DFT results

compound; symmetry; system; theory; result; experiment
InAl2PAs2; I-4m2; -2% uniaxial strain along [110]; LDA; "strain-induced change in total energy 2.009 meV/atom; axial stress under uniaxial loading (tensile positive) -1.327 GPa"; -
ordered Sr0.5Ca0.5PtGe3; Amm2; -; r²SCAN; "N(E) within ~0.2 eV of EF 0.301 states/eV per atom; Hill-averaged shear modulus GH 33.01 GPa; isotropic Young's modulus in the Voigt–Reuss–Hill (VRH) scheme 88.33 GPa; Poisson's ratio (Hill) 0.338; vL (polycrystal) 4.148 km/s; speed of sound (shear waves, polycrystal) 2.054 km/s"; -
LaY4; I4/m; -; r²SCAN; calculated bandgap energy 0.0 eV; -
gamma''-NbNi3; -; +1% uniaxial strain along [110]; PBEsol; volume 12 Å^3/atom; unstrained NbNi3 (I4/mmm): volume = 12.14 Å³/atom (diffraction)
Ca2ZnO3; P-3m1; -; MACE-MPA-0 (machine-learned potential); volume 13 Å^3/atom; -
RbZnAs; P63/mmc; -; r²SCAN; reciprocal of the direction-averaged inverse hole effective mass 0.126 m_e; -
h-boron nitride; P63/mmc; +4.5% shear strain between [0001] and [1-100]; TASK; calculated bandgap energy 5.8 eV; unstrained BN (hexagonal, P63/mmc): band gap = 6.4 eV (approximate)
ordered Sn0.75Ge0.25O2; Pmmm; -; evGW@r²SCAN; calculated bandgap energy 3.4 eV; -